First-principles data

Formula, Symmetry, Case, experiment, Theory, Remark, Calculated band gap [eV]
monoclinic Sr3WO6, #14, -, -, r2SCANh, -, 4.4
fergusonite LuNbO4, -, -, -, hybrid DFT (HSE06), -, 5.2
monoclinic CdIn4As4Se, #8, -, -, hybrid DFT (HSE06), -, 0.5
orthorhombic LiCaSb, #62, -, -, hybrid DFT (HSE06), -, 1.2
In3SbSe2, I4/mmm, -, -, r2SCAN+rVV10, -, 0.0
Hf3ZrN2, C2/m, -, -, DFT (PBEsol), -, 0.0
stannite-type Cu2HgGeTe4, -, -, -, hybrid DFT (HSE06), -, 0.4
rhombohedral Y2GeI2, #166, -, -, HSE06+D3, -, 0.5
orthorhombic Ti2PdCu2, #71, spin-restricted, -, DFT (r2SCAN), -, 0.0
In2BiP, I-42d, -, -, HSE06 with spin-orbit coupling, -, 0.1
monoclinic ZnWO4, -, -, -, r2SCANh, -, 4.2
tetragonal NaNi47Cu16, #139, -, -, DFT (r2SCAN), -, 0.0
Ti6PtSb, Pm-3, no spin, -, DFT (r2SCAN), -, 0.0
antiperovskite Mn3ZnN, Pm-3m, -, -, r2SCAN+rVV10, -, 0.0
tetragonal BeCdSn2P4, #121, -, -, hybrid DFT (HSE06), -, 1.3
triclinic Li24RuNb7O28, #1, -, -, HSEsol, -, 1.3
tetragonal CoHf2N2, #139, -, -, DFT (r2SCAN), -, 0.0
rhombohedral AgSCN, #160, -, "AgSCN (C2/c): band gap 3.4 eV (powder, nanostructure, diffuse reflectance)", hybrid DFT (HSE06), -, 3.4
orthorhombic YSc3O6, #73, -, -, evGW0, -, 6.9
rhombohedral ScIn31O48, #146, -, -, r2SCANh, -, 2.8
rhombohedral La2MgHfO6, #148, -, -, hybrid DFT (HSE06), -, 6.3
Ag(SeO3)Br, P-1, -, -, r2SCAN+rVV10, -, 0.5
triclinic Ba8Sr7Rh(O2)16, #1, -, -, hybrid DFT (HSE06), -, 2.6
hexagonal La23PdAl72, #187, -, -, DFT (r2SCAN), -, 0.0
hexagonal Cr3AlC2, #194, -, -, DFT (r2SCAN), -, 0.0
MgCd2ZnTe4, I-4, -, -, HSEsol, -, 2.1
triclinic Zn4CoSn3P16O48, #1, -, -, hybrid DFT (HSE06), -, 4.3
monoclinic ReSb7As24Te48, #8, -, -, hybrid DFT (HSE06), -, 0.4
HfGe2O6, C2/c, -, -, hybrid DFT (HSE06), -, 6.0
trigonal Cs24Pr7YSb16O48, #164, -, -, hybrid DFT (HSE06), 4f levels left out, 4.0
cubic Rb2Pb2O3, #199, -, -, hybrid DFT (HSE06), -, 2.5
open-framework Si (Si24), -, start: r²SCAN, "band gap 1.3 eV (Si24, orthorhombic, direct, approximate value)", GW (G0W0@r2SCAN), -, 1.2